DFT (PBE) predicts that ordered Sc0.25Al0.75N [C2/m] has a theoretical smallest direct gap of 2.840 eV.
SCAN predicts that FeVS2F2 [Pmm2] (at a pressure of 8 GPa) (remark: doubtful) has a density of states within about 0.2 eV of the Fermi level of 0.470 states/eV per atom and a spin polarisation near the Fermi level of 43.77 %.
r2SCAN meta-GGA predicts that Sc3Y2Al3N8 [Cm] (-0.8% biaxial strain in the (010) plane) has a hole mass (harmonic mean over directions) of 0.790 m_e, an energy relative to the unstrained cell of 1.687 meV/atom and a mean in-plane stress, positive in tension of -2.792 GPa.
r2SCAN meta-GGA predicts that a sheet of RuO2 has a mean distance to the nearest neighbour of 1.991 Å, a height between the outermost atoms of 1.796 Å, a lattice constant a of 3.078 Å and a mean distance from the Ru site to its 6 nearest neighbours of 1.991 Å.
DFT (PBE) predicts that TaAlO4 [I-4m2] (-1% isotropic strain within the (001) plane) has a theoretical smallest direct gap of 2.471 eV.
r2SCAN meta-GGA gives delafossite TaAgN2 [R-3m] (+2% biaxial (0001) strain at constant perpendicular cell length) a theoretical band gap of 1.25 eV.
DFT-LDA predicts that antifluorite Li2S has a bulk modulus of 44 GPa. Experimentally, it has a bulk modulus of 52 GPa.
DFT (PBEsol) gives PdCoFe2 [P-6m2] a magnetic moment of 1.78 μB/atom.
DFT-LDA gives Co2PdPtCu4 [P4mm] (on the lattice of Co2NiPtCu4) a theoretical band gap of 0.00 eV.
PET-MAD-S 1.6 (machine-learned potential) predicts that ZnSiN2 [P3m1] has a volume of 10.4 Å³/atom.
r2SCAN meta-GGA predicts that AlGaNAs [P3m1] (cell parameters taken from GaAlNP) has a mean distance to the nearest neighbour of 2.022 Å and a mean distance from the As site to its 4 nearest neighbours of 2.315 Å.
MACE-MPA-0+D3(BJ) (machine-learned potential) predicts that ordered HfS0.25Se1.75 [Cm] (+2.4% isotropic strain within the (100) plane) has an energy relative to the unstrained cell of 10.56 meV/atom and a mean in-plane stress, positive in tension of 2.867 GPa.
DFT (PBE) gives rhombohedral TiBaO3 (-3.6% axial strain along [1-100] at fixed cross-section) a mean distance to the nearest neighbour of 2.054 Å, a shortest distance from O to its first shell of neighbours of 1.872 Å and a longest distance from O to its first shell of neighbours of 1.896 Å.
PET-OMAD-S (machine-learned potential) predicts that Na3SbS3 [R3c] has a volume of 22.5 Å³/atom.
vdW-DF-C09 gives Cs2BaSnI6 [P4/m] (+0.5% biaxial strain in the (001) plane) a theoretical smallest direct gap of 1.572 eV.
r2SCAN meta-GGA predicts that Ca2NbSnO6 [P4/mmm] (on the lattice of Sr2NbSnO6) has a density of states within about 0.2 eV of the Fermi level of 0.333 states/eV per atom.
DFT (PBE) gives Sc2SSe2 [P-6m2] a volume of 25.4 Å³/atom.
DFT (PBEsol) gives Heusler Co2FeGe a density of 9.080 g/cm³, a mean distance to the nearest neighbour of 2.446 Å, a lattice constant a of 5.648 Å and a mean distance from the Fe site to its 8 nearest neighbours of 2.446 Å. Experimentally, Co2FeGe (Fm-3m) has a = 5.743 Å (powder X-ray diffraction).
DFT-LDA predicts that CsRbFe4As4 [Cmmm] (-3.6% biaxial strain in the (100) plane) has a theoretical band gap of 0.00 eV.
DFT (PBEsol) gives a sheet of WSeTe (ε_biax = +1.2% in plane) (remark: doubtful) an ionization potential of 5.37 eV.
DFT-LDA predicts that CdZnSn4O10 [Amm2] (+2% biaxial strain in the (010) plane, other dimensions held) has a theoretical smallest direct gap of 0.849 eV.
GFN1-xTB (tight binding) gives SnSi5Ge5C [Pm] (-2% uniaxial strain along [100]) a density of states within about 0.4 eV of the Fermi level of 0.150 states/eV per atom, an energy relative to the unstrained cell of 2.582 meV/atom and a uniaxial stress, positive in tension of -1.960 GPa.
MACE-MPA-0 (machine-learned potential) gives dyscrasite (Ag3Sb) [Pmm2] a volume of 20.2 Å³/atom. As measured, Ag3Sb (Pmm2) has a volume of 18.69 Å³/atom (diffraction).
PET-MAD-S 1.6 (machine-learned potential) predicts that Mg2In2O5 [P63/mmc] (-1% biaxial strain in the (11-20) plane) has an energy relative to the unstrained cell of 1.378 meV/atom and a mean in-plane stress, positive in tension of -1.700 GPa.